Calculated properties

| compound | symmetry | system | experimental value | method | result |
|---|---|---|---|---|---|
| TiN | - | compare: elements | volume = 9.51 Å³/atom (diffraction), formation enthalpy = -336 kJ/mol (NaCl type, 298 K) | PBEsol | volume V from the PBE functional revised for solids (PBEsol) 9.29 Å3/atom; formation energy calculated with the PBEsol functional -1.920 eV per atom |
| Cr5S8 | C2/m, No. 12 | compare: elements | - | PBEsol | volume V from the PBE functional revised for solids (PBEsol) 15.92 Å3/atom; formation energy calculated with the PBEsol functional -0.707 eV per atom; largest atomic magnetic moment calculated with the PBEsol functional 2.31 μ_B |
| Y3Se3S | I4132, No. 214 | compare: mixture | - | PBEsol | volume V from the PBE functional revised for solids (PBEsol) 25.05 Å3/atom; formation energy calculated with the PBEsol functional -1.966 eV per atom |